First-principles data

We ran HSE on weberite-type Tb3NbO7 (remark: 4f levels left out) and found that its calculated band gap is 4.35 eV.

When K2PdS2 in Immm is calculated with HSE, the calculated band gap is 2.23 eV.

When Ba3Sr4O7 in Immm is calculated with r2SCANh, the calculated band gap is 3.65 eV.

When Zr4SiC2 in P63/mmc is calculated with r²SCAN, the calculated band gap is 0.00 eV.

We ran r2SCAN+rVV10 on LaGeSe3 in P21/c and found that its calculated band gap is 1.77 eV.

When Sr24Nb15VO64 in R3m is calculated with HSE, the calculated band gap is 5.61 eV.

When LiWO2(AsO4) in Pna21 is calculated with r²SCAN, the calculated band gap is 3.51 eV.

We ran HSE on ordered Mg0.2Hg0.8Te in I-4m2 and found that its calculated band gap is 0.49 eV.

We ran HSE on LaGd3Ta12O36 in Cm and found that its calculated band gap is 4.84 eV.

When Ca8Ti7GeO24 in I4/m is calculated with HSE, the calculated band gap is 3.98 eV.

When (NO2)AsF6 (nitronium hexafluoroarsenate) in C2/m (start: r²SCAN) is calculated with GW (G0W0@r2SCAN), the calculated band gap is 9.59 eV.

We ran DD-r2SCANH on Ti(CO3)2 in P21/c and found that its calculated band gap is 4.62 eV.

When AgIn2SbTe2 in I-4m2 is calculated with r2SCAN+rVV10, the calculated band gap is 0.09 eV.

When Sr2PbO4 (strontium orthoplumbate) in Pbam is calculated with an optimally tuned hybrid with spin-orbit coupling, the calculated band gap is 3.11 eV. In the lab, it shows an optical gap of 1.75 eV (roughly, at room temperature, by diffuse reflectance, on a powder).

When AuPO4 (gold(III) phosphate) in C2/c is calculated with HSE, the calculated band gap is 3.61 eV.

We ran r2SCAN+rVV10 on BaAu2Sb2 in P21/m and found that its calculated band gap is 0.00 eV.

When AgZnGaSe3 in Cm is calculated with DD-r2SCANH with spin-orbit coupling, the calculated band gap is 1.30 eV.

We ran DFT-LDA on DyCr4Al8 in I4/mmm (remark: 4f levels left out) and found that its calculated band gap is 0.00 eV.

We ran HSE on Cu2SnSe2S in Cmc21 and found that its calculated band gap is 0.62 eV.

We ran HSE on InGa12Al3N16 in I-43m and found that its calculated band gap is 3.17 eV.

We ran HSE on Be15NiO16 in P1 and found that its calculated band gap is 4.51 eV.

When MgSbF5 in P21/c is calculated with r²SCAN, the calculated band gap is 4.71 eV.

We ran HSE on Al8BiAs7 in F-43m and found that its calculated band gap is 1.30 eV.

When TlFeO3 in Pnma is calculated with HSE, the calculated band gap is 1.61 eV.

When CaMg7In8Se16S4 in P3m1 is calculated with HSE06+D3, the calculated band gap is 1.68 eV.

When CsLiZnTe2 in I-4m2 is calculated with an optimally tuned hybrid with spin-orbit coupling, the calculated band gap is 2.80 eV.

We ran r²SCAN on Mg31NbC48 in Cm and found that its calculated band gap is 0.76 eV.

When Cu2GeTeS2 in Imm2 is calculated with HSE, the calculated band gap is 1.01 eV.

We ran r²SCAN on vacancy-ordered double perovskite Cs2SnBr6 in Fm-3m and found that its calculated band gap is 1.83 eV.

When HfAsTe in Immm is calculated with HSE, the calculated band gap is 0.00 eV.

When KZr2(AsO4)3 in R-3c is calculated with DD-RSH-CAM with spin-orbit coupling, the calculated band gap is 8.89 eV.

We ran r2SCAN+rVV10 on La3HfBi5 in P63/mcm and found that its calculated band gap is 0.00 eV.